DFT results

compound & space group & case & theory & calculated electronic band gap [eV] & observed \\
\hline
MnCuGa2 & P4/mmm & - & DFT-PBEsol & 0.0 & - \\
Pd2RuNiGe2 & P-6m2 & at 7.5 GPa & DFT-PBEsol & 0.0 & - \\
GaSBr & Pmmn & - & HSE06@PBE & 2.2 & - \\
SnOS & P213 & - & HSE06@PBE & 0.9 & - \\
Sr2HfSnO6 & P4/mmm & pressure: 2 GPa & HSE06@PBE & 4.6 & - \\
Sr2ZrSnO6 & Amm2 & - & DFT (LDA) & 2.4 & - \\
In3ScO6 & R3 & at the lattice parameters of In3GaO6 & DFT-HSE06 & 3.7 & - \\
Sn2SbBr & P-6m2 & - & DFT-HSE06 & 0.0 & - \\
AsSbSeTe2 & P21/m & - & r2SCAN0 & 0.0 & - \\
LuBiAl2O6 & R3 & - & HSE06@PBE & 4.3 & - \\
Hf2TiO6 & P-3m1 & - & LDA (VWN) & 1.8 & - \\
ZnO & - & - & PW91 & 0.8 & band gap 3.16 eV (powder, diffuse reflectance) \\